Computed values

Calculations on Li1 O2 Ta1 (P3m1) (ordered, space group P3m1, 38% unlike pairs) with MACE-MPA-0 (machine-learned potential) yield a volume of 10 Å³ per atom. With rVV10, we obtain for Kr (P6_3/mmc) a volume of 42 Å³ per atom. Calculations on Cd5 Se2 Te5 Zn2 (R3m) ([0001] axis strained uniaxially by +1.6%) with Stillinger-Weber (force field) yield a volume of 31 Å³ per atom. With PET-MAD-S 1.6 (machine-learned potential), we obtain for C2 W2 Zr1 (Immm) a volume of 13 Å³ per atom. Calculations on C1 La5 Se4 (I4) with HSE06 hybrid DFT yield a volume of 27 Å³ per atom. Calculations on Fe1 Nb2 V3 (R-3m) (biaxially strained by -1.6% in the (0001) plane) with GGA-PBEsol yield a volume of 14 Å³ per atom. Measurements on C14H14I6Sn (Cc) at ambient pressure find a volume of 16.88 Å³/atom (300 K, diffraction). With r2SCAN meta-GGA, we obtain for C14H14I6Sn (Cc) (at 3 gigapascals) a volume of 14 Å³ per atom. With DFT-LDA, we obtain for CH3Cl (P2_1/c) (at 4 gigapascals) a volume of 9 Å³ per atom. Calculations on Ti3Pd5 (P4/mmm) with SOGGA yield a volume of 15 Å³ per atom. With r2SCAN+rVV10, we obtain for Cu1 Ni4 Sb1 Sn2 (I4/mmm) a volume of 16 Å³ per atom. Calculations on S2 Se2 V1 Zr1 (P-3m1) with rev-vdW-DF2 yield a volume of 21 Å³ per atom. With HSE06 hybrid DFT, we obtain for Hg3 Mg2 S6 Zn1 (P3m1) (at 1 gigapascals) a volume of 24 Å³ per atom. Calculations on O6 Pb2 Sn1 Zr1 (P4/mmm) with WC yield a volume of 14 Å³ per atom. With rev-vdW-DF2, we obtain for Ga1 N2 Y1 (P-3m1) a volume of 14 Å³ per atom. With PET-OMat-S (machine-learned potential), we obtain for Cd1 Co1 Ru1 V1 (P4mm) a volume of 14 Å³ per atom. Calculations on Ba1 Cs2 Ir1 O4 (I-4m2) with HSE06 hybrid DFT (remark: not the ground state) yield a volume of 21 Å³ per atom. With HSE06 hybrid DFT, we obtain for ordered Si0.75Ge0.25C (Amm2) (at 6 gigapascals) a volume of 11 Å³ per atom. With r2SCAN meta-GGA, we obtain for Cu2GaAlS4 (P1) a volume of 19 Å³ per atom. With DFT-LDA, we obtain for C6H4F4Br2P2 (P-1) (at 3 GPa) a volume of 12 Å³ per atom. Calculations on ordered SnS0.4Se0.8Te0.8 (P3m1) with r2SCAN+D3(BJ) yield a volume of 28 Å³ per atom. Calculations on Ca3Y (Cmmm) with GGA-PBEsol yield a volume of 37 Å³ per atom. Calculations on Cl2 La2 Sn1 (R-3m) with optPBE-vdW yield a volume of 33 Å³ per atom. Calculations on YPt2Ge2 (P4/nmm) (at 6 GPa) with rev-vdW-DF2 yield a volume of 18 Å³ per atom. Calculations on ordered Mg0.25Cd0.75Te0.25Se0.75 (R3m) with PBE0-1/3 yield a volume of 30 Å³ per atom. As measured, unstrained HfGe2 (Cmcm) has a volume of 18.03 Å³/atom (diffraction). With GGA-PBEsol, we obtain for C49 HfGe2 ([100] axis strained uniaxially by +3%) a volume of 18 Å³ per atom. Calculations on C3 La2 Mo2 (C2/m) (biaxially strained by -1.5% in the (100) plane) with r2SCAN meta-GGA yield a volume of 16 Å³ per atom. In experiments on C18H8B2N4O4 (P-1) at ambient pressure, the volume is 11.64 Å³/atom (173 K, diffraction). With CHGNet 0.3.0+D3(BJ) (machine-learned potential), we obtain for C18H8B2N4O4 (P-1) (at 3 gigapascals) (remark: doubtful: the cell isn't fully relaxed) a volume of 9 Å³ per atom. Calculations on Mo1 Ni2 (P6/mmm) with EAM (force field) yield a volume of 13 Å³ per atom. Experiment gives unstrained MnFe2Si (Fm-3m) a volume of 10.92 Å³/atom (diffraction). Calculations on MnFe2Si (Fm-3m) (+1.5% biaxial strain in the (001) plane) with r2SCAN meta-GGA (remark: doubtful: the run may have ended in a false, metastable or unconverged electronic or spin state) yield a volume of 11 Å³ per atom. With r2SCAN meta-GGA, we obtain for Al4PAs3 (Amm2) a volume of 22 Å³ per atom. Calculations on Cu2 Mg1 S2 Se2 Si1 (C2) with r2SCAN meta-GGA yield a volume of 20 Å³ per atom. With r2SCAN meta-GGA, we obtain for ordered SnSe0.5Te0.5 (P4/mmm) a volume of 30 Å³ per atom.